DFT results

Calculations on NbW₃S₇Se [P3m1] with r2SCAN+D3(BJ) yield an E_form of -0.99 eV per atom.
Calculations on Pb₅SSe₄ [I4/mmm] (-2.25% biaxial strain in the (110) plane) with MACE-MPA-0 (machine-learned potential) yield a cell volume per atom of 28.6 Å³ per atom.
With DFT (PBEsol), we obtain for ZrTiSi₂ [Pmc2₁] (+0.5% uniaxial strain along [001]) a mean density of states in a window of roughly ±0.2 eV centred on EF of 0.295 states/eV per atom, a total energy per atom referenced to zero strain of 0.202 meV per atom and a σ (uniaxial, tension positive) of 0.870 GPa.
With TPSS, we obtain for Ag₂O₃ [Pn3̄m] a mean density of states in a window of roughly ±0.2 eV centred on EF of 0.762 states/eV per atom.
With EAM (force field), we obtain for TiMoCo6 [P-6m2] (+2.4% biaxial strain in the (0001) plane) a cell volume per atom of 12.8 Å³ per atom.
With DFT (LDA), we obtain for GaP (on the lattice of InP) an incompressibility of 23 GPa. When unstrained GaP (zincblende, F-43m) is measured, the bulk modulus is 88.7 GPa.
Calculations on ZrWMo₂N₄ [P3̄m1] (-1.5% biaxial strain in the (11-20) plane) with SevenNet-l3i5 (machine-learned potential) yield a total energy per atom referenced to zero strain of 6.950 meV per atom and a half-trace of the in-plane stress tensor (compression negative) of -6.741 GPa.
Calculations on W₃MoS₇Se [P3m1] (-1.5% uniaxial strain along [1-100]) with DFT (r2SCAN) (remark: doubtful) yield a CBM effective mass of 0.56 m₀.
With DFT (LDA), we obtain for CuI [P4/nmm] a minimum optical phonon frequency ω_min at the Γ point (imaginary modes negative) of 14.65 cm-1.
Calculations on Cd₇S₂Se₅ [Immm] (Immm order with 43% unlike pairs) with RPBE yield an E_form of -0.50 eV per atom.
Calculations on Ga4SbAs2P [P-42m] with PET-OMAD-S+D3(BJ) (machine-learned potential) yield a Voigt–Reuss–Hill shear modulus of 37.46 GPa, a polycrystalline Young's modulus (Hill) of 94.93 GPa, a C11 of 101.2 GPa, a C12 of 50.52 GPa, a C13 of 51.75 GPa and a C33 of 101.4 GPa.
With DFT (PBEsol), we obtain for ScLuF₆ [P2/m] (on the lattice of YLuF6) (remark: without LO-TO splitting) a highest Γ-point phonon frequency of 465 cm-1.
Calculations on TaPt2Se6 [C2/m] with r2SCAN+D3(BJ) yield a cell volume per atom of 22.1 Å³ per atom.
Calculations on InN [F4̄3m] with PBE+D3(BJ) yield a cell volume per atom of 15.7 Å³ per atom. Measurements on InN (P63mc) find a volume of 15.39 Å³/atom (diffraction).
Calculations on cubic PbTiO₃ with DFT (PBE) yield a lattice parameter a of 3.967 Å, a theoretical density of 8.059 g/cc, a mean nearest-neighbour (NN) spacing of 2.148 Å, a shortest Pb–X distance (X in the first shell) of 2.805 Å and a longest Pb bond length in the first coordination shell of 2.805 Å. In the lab, it shows a = 3.97 Å (cubic). In the lab, PbTiO3 (P4mm) shows a density of 7.9 g/cm³ (single crystal).
With GW (G₀W₀@PBE), we obtain for ZnO (+1.5% uniaxial strain along [0001]) a theoretical minimum vertical band gap of 1.979 eV. Experiment gives unstrained ZnO (wurtzite, P63mc) a band gap of 3.37 eV (bulk).
With DFT (PBEsol), we obtain for L10 TiGa (remark: without LO-TO splitting) a highest Γ-point phonon frequency of 273 cm-1.
With EAM (force field), we obtain for FePdNi₂ [P4/mmm] a minimum optical phonon frequency ω_min at the Γ point (imaginary modes negative) of 151.2 cm-1.
With HSE06@PBE, we obtain for RbLiTa2O6 [Fm-3m] (at 2.5 GPa) a theoretical minimum vertical band gap of 4.020 eV.
Calculations on Ba₂P [R3̄m] with DFT (LDA) (remark: without LO-TO splitting) yield a highest Γ-point phonon frequency of 207 cm-1.
With DFT (PBEsol), we obtain for a sheet of BiSbSe3 (+2.4% biaxial strain in its plane) an electron affinity χ of 5.37 eV.
With GFN1-xTB (tight binding), we obtain for B2NP [P-4m2] a CBM effective mass of 0.62 m₀.
Calculations on Ti2ZrSi2 [I4/mmm] with MACE-MPA-0 (machine-learned potential) yield a Voigt–Reuss–Hill shear modulus of 42.51 GPa, a polycrystalline Young's modulus (Hill) of 115.3 GPa, a C11 of 146.6 GPa, a C12 of 139.9 GPa, a C13 of 93.76 GPa and a C33 of 269.6 GPa.
With PBE+D3(BJ), we obtain for ScNbN₂I₂ [P6̄m2] (-1% uniaxial strain along [0001]) a cell volume per atom of 19.2 Å³ per atom.